## PtCu4 (I4/m)
r2SCAN results
mean atomic volume: 12.3 Å³ per atom

## KGdP2O7·2H2O (P2_1/c)
r2SCAN results
mean atomic volume: 12.2 Å³ per atom

## Ce5AmN6 (C2/m)
r2SCAN results
mean atomic volume: 16.2 Å³ per atom

## C2H14Cl2CuN10O14 (P-1)
r2SCAN+rVV10 results
mean atomic volume: 9.4 Å³ per atom

## CsPr(CO3)2 (P-1)
r2SCAN results
mean atomic volume: 15.1 Å³ per atom
observed: volume 14.95 Å³/atom (diffraction)

## CaPdTe (P6_3/mmc)
r2SCAN results
mean atomic volume: 24.1 Å³ per atom

## HgPdTeO6 (P-31c)
r2SCAN results
mean atomic volume: 12.8 Å³ per atom

## CaPtAuSb2 (P21/m)
r2SCAN results
mean atomic volume: 23.7 Å³ per atom

## Y3BiTe (Pnma)
r2SCAN+rVV10 results
mean atomic volume: 29.6 Å³ per atom

## CrCo2Pt (P4/mmm)
r2SCAN results
mean atomic volume: 12.6 Å³ per atom

## La3CuSn2 (Pnma)
r2SCAN results
mean atomic volume: 30.4 Å³ per atom

## AgPbSeF (P4/nmm)
r2SCAN results
mean atomic volume: 20.3 Å³ per atom

## Tl4Y3UTe8 (R-3m)
r2SCAN+rVV10 results
mean atomic volume: 34.6 Å³ per atom

## Bi2ClF5 (Immm)
r2SCAN results
mean atomic volume: 15.9 Å³ per atom

## CrMnPd6 (P4/mmm)
r2SCAN results
mean atomic volume: 14.8 Å³ per atom

## Cs2TlPaS4 (P2/m)
r2SCAN+rVV10 results
mean atomic volume: 31.9 Å³ per atom